Computed values

TaNbRh6 in P4/mmm, -4.5% biaxial strain in the (001) plane by r2SCAN meta-GGA (remark: doubtful: two programs disagree under PBEsol) -> RI at 589 nm 5.055
Fe3YPb2O8 in P4/mmm by HSE06 hybrid DFT -> maximum local spin moment 4.273 μ_B
FeCoPt2 in Pmmm by EAM (force field) -> volume per atom 12.8 Å3/atom
Co6FeNi in Cmmm by r2SCAN meta-GGA -> density of states N(E) averaged over approximately E_F ± 0.2 eV 0.760 states/eV per atom, spin polarisation of the electronic states near the Fermi level -68.39 %, VRH shear modulus G 82.13 GPa, aggregate Young's modulus Y (VRH) 217.7 GPa, maximum local spin moment 2.941 μ_B, Poisson's ratio (Voigt–Reuss–Hill average) 0.325
V2CS in P63/mmc by r2SCAN+SOC -> density of states N(E) averaged over approximately E_F ± 0.2 eV 0.647 states/eV per atom
Hf4CO2N in P4/mmm by r2SCAN meta-GGA -> calculated band gap 0.00 eV
Co3Sn2S2 in R-3m, -0.5% biaxial strain in the (10-10) plane by vdW-DF2 -> net magnetic moment μ 0.14 μB/atom [experiment: unstrained Co3Sn2S2 (R-3m): saturation moment per atom = 0.1286 μB (single crystal, 2 K, SQUID magnetometry)]
Ni2YB2 in Fddd, +1% uniaxial strain along [001] by PET-MAD-S 1.6 (machine-learned potential) (remark: doubtful: it relaxed to a cell whose proportions differ from the given one's by over 8%) -> volume per atom 12.3 Å3/atom
Mg2SrP2O8 in R-3, on the lattice of SrMg2As2O8 by HSE06 hybrid DFT -> calculated band gap 6.73 eV
PbVO3 in P21/m, spins ferromagnetic by r2SCAN meta-GGA -> a-axis length 6.233 Å, lattice constant b 3.811 Å, unit cell dimension c 6.519 Å, mass density 6.856 g/cm³, ⟨d_NN⟩ 1.881 Å, angle β between the conventional lattice vectors a and c 106.7 °
Sr2CuO2Cl2 in I4/mmm, +2% uniaxial strain along [110] by GGA-PBEsol -> calculated band gap 0.00 eV [experiment: unstrained Sr2CuO2Cl2 (I4/mmm): optical gap = 2.0 eV (roughly, at the peak of the charge-transfer exciton, at an unstated temperature, from the optical absorption spectrum)]
InLuCs2I6 in P4/mmm by HSE06 hybrid DFT -> calculated band gap 0.00 eV
Pt5ScSb in P4/mmm, +2.4% uniaxial strain along [100] by r2SCAN meta-GGA -> density of states N(E) averaged over approximately E_F ± 0.2 eV 0.146 states/eV per atom, E_strained − E_unstrained 4.786 meV per atom, uniaxial stress σ (positive in tension) 3.809 GPa
SnGe8C in R3m by DFT-LDA (remark: doubtful: the k-mesh, or the interpolation on it, may be too coarse) -> density of states N(E) averaged over approximately E_F ± 0.2 eV 0.100 states/eV per atom
GeH2Cl2 in C2/m by r2SCAN+rVV10 -> a-axis length 6.679 Å, lattice constant b 3.860 Å, mass density 2.278 g/cm³, ⟨d_NN⟩ 1.903 Å, angle β between the conventional lattice vectors a and c 104.8 °
Sn2ReMnNd2 in P-4m2 by r2SCAN meta-GGA (remark: doubtful) -> net magnetic moment μ 1.62 μB/atom